Calculated properties

HSE06 run on Sc2Al4O9 (space group P-3c1) finished: computed least direct gap = 6.54 eV, density = 3.99 g/cm³, energy above competing phases = 75 meV/atom
HSE06 run on Sr2Ca2Ge2S3 (space group R-3m, #166) finished: computed least direct gap = 0.93 eV, computed band gap with spin-orbit coupling = 0.86 eV
HSE06 run on CsRbMo3Tc3Sb3Se3 (space group P21/m, #11) finished: computed least direct gap = 0.35 eV
HSE06 run on PbZrO4 (space group I41/a, #88) finished: computed least direct gap = 2.97 eV
HSE06 run on Lu2GaAlO6 (space group P21/c) finished: computed least direct gap = 6.70 eV, density = 8.74 g/cm³, energy above competing phases = 39 meV/atom
r2SCAN+rVV10 run on Pr2TeSe2 (space group I-42d) (remark: 4f levels left out) finished: computed least direct gap = 1.34 eV
HSE06 run on SrCaMg4N4 (space group P-3m1) finished: computed least direct gap = 3.07 eV, computed band gap with spin-orbit coupling = 3.07 eV, density = 3.42 g/cm³, energy above competing phases = 3 meV/atom
HSE06 run on ordered Mg0.75Cd0.25S (space group Pmn21, #31) finished: computed least direct gap = 3.85 eV, computed band gap with spin-orbit coupling = 3.84 eV, density = 2.78 g/cm³, energy above competing phases = 10 meV/atom
HSE06 run on AlCrO3 (space group P63/mmc) finished: computed least direct gap = 5.15 eV
HSE06 run on K2Zn2ZrS5 (space group Cmc21, #36) finished: computed least direct gap = 2.54 eV, computed band gap with spin-orbit coupling = 2.52 eV
HSE06 run on Al7Sb5Te3 (space group R3m, #160) finished: computed least direct gap = 1.61 eV
HSE06 run on BaSr3Be4F16 (space group Pm) finished: computed least direct gap = 9.85 eV
HSE06 run on cubic PbZrO3 (space group Pm-3m) finished: computed least direct gap = 3.48 eV, computed band gap with spin-orbit coupling = 3.10 eV, density = 8.06 g/cm³, energy above competing phases = 100 meV/atom; vs experimental value: density 7.9826 g/cm³ (cubic perovskite, 520 K, X-ray density from lattice constant)
r2SCAN run on LuAlO3 (space group P63/mmc) finished: computed least direct gap = 4.57 eV
HSE06 run on SbAsTe3 (space group R3m) finished: computed least direct gap = 0.37 eV
r2SCAN+rVV10 run on Sc2Te2Se (space group R-3m) finished: computed least direct gap = 1.28 eV
HSEsol run on chalcopyrite CdGeAs2 (space group I-42d) finished: computed least direct gap = 0.54 eV, density = 5.67 g/cm³, energy above competing phases = -22 meV/atom; vs experimental value: band gap 0.53 eV, density 5.6 g/cm³ (chalcopyrite, 298 K, crystalline)
HSE06 run on CsIn2Te4 (space group C2/m, #12) finished: computed least direct gap = 0.52 eV
HSE06 run on InGeAsS (space group P63mc, #186) finished: computed least direct gap = 1.29 eV, computed band gap with spin-orbit coupling = 1.19 eV
HSE06 run on Sr2Am2O5 (space group Cmcm, #63) finished: computed least direct gap = 2.62 eV
HSE06 run on Mg12Cd4Se15 (space group I-43m, #217) finished: computed least direct gap = 3.14 eV
r2SCAN run on BeTeO4 (space group I-4, #82), no spin finished: computed least direct gap = 3.77 eV
r2SCAN run on thallium(I) metaborate (space group R-3, #148) finished: computed least direct gap = 3.26 eV
HSE06 run on stannum indium sulfide (space group R3m, #160) finished: computed least direct gap = 1.37 eV; vs experimental value: In4SnS8 (Fd-3m): band gap 2.0 eV (approximate)
HSE06+D3 run on BaAgCuTe2 (space group P4/nmm) finished: computed least direct gap = 0.93 eV, computed band gap with spin-orbit coupling = 0.74 eV, density = 7.27 g/cm³, energy above competing phases = 29 meV/atom
HSE06 run on MgTi3V2Si2O16 (space group P21/c, #14) finished: computed least direct gap = 4.23 eV
r2SCAN+rVV10 run on Al2VTe4 (space group R-3m, #166) finished: computed least direct gap = 0.89 eV
HSE06 run on LuWN3 (space group Pbcn) finished: computed least direct gap = 3.20 eV, computed band gap with spin-orbit coupling = 3.10 eV
HSE06 run on yttrium orthoscandate (space group P63cm, #185) finished: computed least direct gap = 4.87 eV, computed band gap with spin-orbit coupling = 4.87 eV; vs experimental value: YScO3 (amorphous): band gap 6.0 eV (film)
HSE06 run on RbTl3V2O7 (space group P-3m1) finished: computed least direct gap = 3.28 eV, computed band gap with spin-orbit coupling = 3.05 eV
HSE06 run on 9R-SiC (space group R3m) finished: computed least direct gap = 4.45 eV, density = 3.24 g/cm³, energy above competing phases = -275 meV/atom; vs experimental value: SiC (2H wurtzite, P63mc): density 3.2 g/cm³ (single crystal, X-ray density, X-ray diffraction); SiC (cubic, F-43m): smallest direct gap 6.0 eV (300 K)
HSE06 run on Cs2Li2SiO4 (space group P-1, #2) finished: computed least direct gap = 5.69 eV, computed band gap with spin-orbit coupling = 5.53 eV